Simulation summary

DFT-LDA run on CaPdAg4 (space group F-43m) finished: atomic volume = 17.8 Å^3/atom
SOGGA run on YGaCO (space group R-3m) finished: atomic volume = 13.3 Å^3/atom
optB88-vdW run on In4P2NSb (space group P3m1) finished: atomic volume = 25.7 Å^3/atom
r²SCAN run on MgTiF6 (space group Fm-3m) finished: atomic volume = 14.2 Å^3/atom
MS0 run on CsCu3SSe (space group P3m1) finished: atomic volume = 28.5 Å^3/atom
r²SCAN+D3(BJ)-ATM run on SiC (space group P3m1), biaxial ε_∥ = -1.5%, (11-20) plane finished: atomic volume = 10.0 Å^3/atom [experimental value: unstrained SiC (R3m): volume 10.36 Å³/atom (diffraction)]
r²SCAN run on ordered Sr0.8Ba0.2O (space group I4/mmm) finished: atomic volume = 18.1 Å^3/atom
GGA-PBEsol run on In2Se5 (space group I4/m) finished: atomic volume = 26.6 Å^3/atom
GGA-PBEsol run on SrCuPF (space group P4/nmm) finished: atomic volume = 16.6 Å^3/atom
r²SCAN run on Co4Ga3Ge (space group P4/mmm), [110] axis strained uniaxially by +0.5% finished: atomic volume = 11.7 Å^3/atom
PET-OMAD-S (machine-learned potential) run on NbO-type WN finished: atomic volume = 11.4 Å^3/atom [experimental value: WN (P-6m2): volume 10.23 Å³/atom (diffraction)]
MS-B86bl run on Ta4InC2P (space group P-6m2) finished: atomic volume = 14.5 Å^3/atom